AlNb₃ (Immm, orthorhombic) by MS1 => DOS near E_F (about ±0.2 eV) 0.966 states/eV per atom, average band velocity magnitude at E_F 3.384 10⁵ m/s
As₂CV₂ (R3̄m, rhombohedral), +0.75% (0001) biaxial strain by r2SCAN+D3(BJ) => atomic volume 14.7 Å³/atom
orthorhombic CaO₃Ti (Pnma, orthorhombic) by r²SCAN => mass per unit volume 4.026 g/cm^3, mean nearest-neighbour distance 2.036 angstrom, lattice parameter along the a axis 5.461 angstrom, unit cell dimension b 7.640 angstrom, lattice constant c 5.376 angstrom, mean distance between the calcium site and the 8 closest atoms 2.509 angstrom; vs experimental value: density 4.1 g/cm³ (orthorhombic phase II, 298 K), a = 5.38, b = 5.44, c = 7.639 Å (orthorhombic perovskite, single crystal, Pbnm setting, single-crystal X-ray diffraction, on the paper's own axes)
ZnCdMnNbO6 (P1), spins alternating (001) planes by r2SCAN+rVV10 (remark: doubtful: it includes the strain energy of another functional's geometry) => total energy relative to the ferromagnetically initialized calculation -0.57 meV per Mn atom
GaMgN₃Si (Cc, monoclinic) by MACE-MPA-0 (machine-learned potential) => E_f -1.00 eV atom⁻¹
AgNa2AsS4 (Pmn21) by HSE06 => theoretical bandgap 2.71 eV
Rb₃Se₄Ta (I4̄3m, cubic) by rMGGAC => m_e* 0.99 m₀
MgPb₂Te₄Zn (Pmm2, orthorhombic) by PBEsol (remark: doubtful) => hole conductivity effective mass (directional harmonic mean) 0.392 m₀
HfO₂TiZr₂ (P1, triclinic), under 6 GPa pressure by HSE03 => DOS near E_F (about ±0.4 eV) 0.263 states/eV per atom
AlInIr₂ (P3̄m1, trigonal) by LDA => DOS near E_F (about ±0.4 eV) 0.411 states/eV per atom
As₄LaS₄Sc₃ (Pm, monoclinic) by MACE-MPA-0 (machine-learned potential) => bulk elastic modulus 49 GPa
SY (F4̄3m, cubic) by r²SCAN => atomic volume 28.5 Å³/atom; vs experimental value: SY (Fm-3m): volume 20.65 Å³/atom (diffraction)
β-AgGaO₂, -0.5% (100) biaxial strain by r²SCAN => atomic volume 13.7 Å³/atom; vs experimental value: unstrained AgGaO2 (Pna21): volume 13.59 Å³/atom (293 K, diffraction)
AgGe2Te3 (C2/c) by r²SCAN => atomic volume 25.6 Å³/atom
Cs3KRb2O6 (Imm2), +2.4% biaxial strain in the (001) plane by PBEsol => atomic volume 24.1 Å³/atom
Ag₃Sr (Pmmn, orthorhombic) by SOGGA => atomic volume 23.1 Å³/atom
FeNb₂O₉Pb₃ (P3̄m1, trigonal), using the Ba₃FeNb₂O₉ cell parameters by r2SCAN+rVV10 => DOS near E_F (about ±0.4 eV) 0.146 states/eV per atom, spin polarization around the Fermi energy -83.43 %, largest single-site spin moment (m_max) 3.690 μ_B
In4SiO8 (C2/m), at 16 GPa by r²SCAN => maximum distance from Si to its first-shell neighbors 1.657 angstrom, ΔV/V_0 -12.86 %
CoCu₈MnPd₂ (I4mm, tetragonal), using the MnCoPd₂Ni₈ cell parameters by PBEsol => total magnetic moment per atom 0.42 μB/atom
C₆H₂₁GaN₃P (Cc, monoclinic) by optPBE-vdW => E_f -0.12 eV atom⁻¹
gamma-GeTe, under 4 GPa pressure by r2SCAN+rVV10 => refractive index n (λ = 193 nm) 1.712, imaginary refractive index (193 nm) 1.706; vs experimental value: GeTe (distorted rock-salt, R3m) at ambient pressure: refractive index 6 (electronic part, low-frequency (long-wavelength) limit)
SbScSe₃, atomically thin sheet, biaxial strain ε_∥ = +0.8% by LAK => m_e* 0.44 m₀
C17H15PO4 (P1) by HSE06+D3(BJ) => theoretical minimum direct energy gap 3.928 eV
CoNi5 (P4/mmm), +1.5% biaxial strain in the (001) plane by HSE03 => theoretical bandgap 0.00 eV
C₂₀H₁₇ClN₂O₄ (P1, triclinic), under 4.5 GPa pressure by PET-OMat-S+D3(BJ) (machine-learned potential) => atomic volume 8.2 Å³/atom; vs experimental value: C20H17ClN2O4 (P1) at ambient pressure: volume 10.29 Å³/atom (296 K, diffraction)
BaWO4 (I41/amd) by WC => theoretical minimum direct energy gap 4.581 eV
C₈H₈N₂O₂ (C2/c, monoclinic), under 3 GPa pressure by rVV10 (remark: without LO-TO splitting) => ω_max(Γ) 3155 1/cm
C₆H₂B₂F₂Se₄ (P1̄, triclinic) by PET-MAD-S 1.6+D3(BJ) (machine-learned potential) => Voigt–Reuss–Hill shear modulus 5.43 GPa, modulus of elasticity (Hill average) 13.75 GPa, ν (Hill average) 0.266
hcp Ar (P6₃/mmc, hexagonal) by MS1 (remark: doubtful) => hole conductivity effective mass (directional harmonic mean) 4.007 m₀
Al₄FeMn₄Ni₄Ru₃ (P4̄3m, cubic) by BEEF-vdW (remark: doubtful: it includes the strain energy of another functional's geometry) => E_f -0.37 eV atom⁻¹
Na₂Se₅ (C2/m, monoclinic), under +2.25% shear between [001] and [010] by HSE06 => theoretical minimum direct energy gap 1.616 eV, median energy of optical excitations 3.555 eV, strain energy E_s 0.138 meV per atom, shear stress component 0.087 GPa
La₃Pd₈Pt (R3̄m, rhombohedral) by PBEsol => bulk elastic modulus 139 GPa